Simulation summary

compound & space group & case & expt. & theory & remark & result \\
\hline
hexagonal FeGe & P6/mmm & spins ferromagnetic & FeGe (B20, P213): saturation moment per atom = 0.5 μB (bulk, field-saturated helimagnet) & GGA-PBEsol & - & net spin moment 0.67 Bohr magnetons per atom \\
HfAs & Fm-3m & - & - & RPBE & - & elastic tensor component C44 29.10 GPa; Poisson's ratio from the Hill-averaged bulk and shear moduli 0.301; isotropic aggregate VP 4.373 km/s; isotropic aggregate VS 2.334 km/s; Debye characteristic temperature from elastic data 282.7 K \\
ordered Sn₀.₁₂₅Ge₀.₈₇₅ & R3m & (0001)-plane biaxial strain: +1.5% & - & GGA-PBEsol & - & atomic volume 24.8 Å³ per atom \\
VNbSe4 & P21/c & spins ferromagnetic & - & r2SCAN meta-GGA & doubtful: it includes the strain energy of another functional's geometry & heat of formation -0.78 eV/atom \\
BiLi₂AsO₆ & P4/m & at 6 gigapascals & - & GGA-PBE & doubtful & DOS near EF (about ±0.2 eV) 0.092 states/eV per atom \\
Ag3In & P-3m1 & +1.2% biaxial strain in the (0001) plane & - & r2SCAN meta-GGA & without LO-TO splitting & highest phonon wavenumber at q = 0 (without LO–TO splitting) 159 cm⁻¹ \\
Ti₄CN₃ & R-3m & (0001)-plane biaxial strain: -3% & - & GGA-PBEsol & - & DOS near EF (about ±0.2 eV) 0.330 states/eV per atom; strain energy Es 34.24 meV/atom; average of the two in-plane principal stresses (tension taken as positive) -20.12 GPa \\
CsAgH2 & R-3m & - & - & PET-OMat-S (machine-learned potential) & - & atomic volume 17.9 Å³ per atom \\
rock-salt NiO & - & - & bulk modulus = 199 GPa (powder, high-pressure X-ray diffraction) & PET-OMat-S (machine-learned potential) & not the ground state & bulk modulus B0 178 GPa \\
NiCo & P2/m & - & - & MEAM (force field) & - & atomic volume 11.0 Å³ per atom \\
Ni₂CoPtB₂ & Fmm2 & fixed MnCoNi₂B₂ cell & - & GGA-PBE & - & net spin moment 0.13 Bohr magnetons per atom \\
ZrWHfC3 & P3m1 & - & - & PET-OMAD-S (machine-learned potential) & - & atomic volume 11.6 Å³ per atom \\
AuCu5Sn6 & C2/m & - & - & SevenNet-l3i5 (machine-learned potential) & - & heat of formation -0.04 eV/atom \\
ordered Ga₀.₅Al₀.₅N & P3m1 & - & - & PBEsol0 & - & calculated band-gap energy 4.54 eV \\
ordered Ge₀.₆₂₅Si₀.₃₇₅ & P3m1 & (0001)-plane biaxial strain: +1% & - & GFN1-xTB (tight binding) & - & calculated band-gap energy 0.22 eV \\
Ti₂LaKO₆ & Pmm2 & - & - & SevenNet-0 (machine-learned potential) & without LO-TO splitting & highest phonon wavenumber at q = 0 (without LO–TO splitting) 686 cm⁻¹ \\
Al₂In₂P₃Sb & Amm2 & Ima2 ordering & - & GGA-PBEsol & - & average electron effective mass 0.12 mₑ \\
Zr₂HfCo₆Si₆ & C2/m & (100)-plane biaxial strain: +1% & - & GGA-PBE & - & calculated band-gap energy 0.00 eV \\
GeS & - & isolated sheet & - & PBE+SOC & - & calculated band-gap energy 1.27 eV \\
Hg₂PBr & P3m1 & - & - & GGA-PBE & doubtful & heat of formation -0.02 eV/atom \\
ordered Mg₀.₂₅Zn₀.₇₅O & Pmm2 & (001)-plane biaxial strain: -0.75% & - & GGA-PBE & - & lattice parameter a 3.252 Å; unit-cell parameter b 6.488 Å; unit cell dimension c 4.656 Å; volumetric mass density 4.807 g/cm3; ⟨dNN⟩ 1.991 Å; shortest O nearest-neighbour distance 1.976 Å \\
SrMg2P2 & P-3m1 & - & - & GW (G₀W₀@PBE) & - & calculated Eg^dir 2.964 eV \\
Nb₂CaBaO₆ & Amm2 & - & - & GGA-PBEsol & - & volumetric mass density 5.820 g/cm3; ⟨dNN⟩ 2.133 Å; lattice parameter a 8.055 Å; unit-cell parameter b 5.674 Å; unit cell dimension c 5.734 Å; mean bond length between the Nb site and its 6 nearest neighbours 2.016 Å \\
In2GaAlO6 & P-6m2 & +1.6% uniaxial strain along [0001] & - & MACE-MPA-0+D3(BJ) (machine-learned potential) & - & strain energy Es 1.932 meV/atom; uniaxial normal stress (compression negative) 3.396 GPa \\
Al₂In₂ScN₅ & C2/m & - & - & DFT-LDA & - & atomic volume 10.5 Å³ per atom \\
MoNbZrN₃ & P2₁/m & -1% uniaxial deformation along [001] & - & GGA-PBEsol & - & lattice parameter a 5.133 Å; unit-cell parameter b 5.534 Å; unit cell dimension c 5.104 Å; volumetric mass density 8.471 g/cm3; ⟨dNN⟩ 2.173 Å; shortest N nearest-neighbour distance 2.155 Å \\
AlGaInN₃ & Cmc2₁ & (010)-plane biaxial strain: +1.5% & - & CHGNet 0.3.0 (machine-learned potential) & - & strain energy Es 3.709 meV/atom; average of the two in-plane principal stresses (tension taken as positive) 3.127 GPa \\
ZrSnSSe3 & P3m1 & -2.4% biaxial strain in the (0001) plane & - & GGA-PBEsol & - & average electron effective mass 0.39 mₑ \\
Mg2Zn2Si4P3N5 & P1 & -2% uniaxial strain along [100] & - & HSE06 hybrid DFT & - & calculated Eg^dir 2.732 eV \\
TiZrHf₂O₈ & Amm2 & - & - & GGA-PBEsol & doubtful & direction-averaged hole mass mh (harmonic mean) 1.678 mₑ \\
AgP₂TaSe₆ & C2 & - & - & r2SCAN+rVV10 & doubtful: so small a gap may close between the k-points & calculated band-gap energy 0.05 eV \\
Sn₃La₂Na₂O₁₀ & I4/mmm & - & - & SevenNet-l3i5+D3(BJ) (machine-learned potential) & without LO-TO splitting & highest phonon wavenumber at q = 0 (without LO–TO splitting) 766 cm⁻¹ \\